{"formula": "monoclinic Cu2SnSe2S", "sg": "Cc, #9", "xc": "HSE06", "calculated band gap [eV]": 0.28}
{"formula": "trigonal Li2ThN2", "sg": "P-3m1, #164", "xc": "r²SCAN", "volume [Å³/atom]": 13.0, "experiment": "Li2ThN2 (P-3): volume 13.11 Å³/atom (diffraction)"}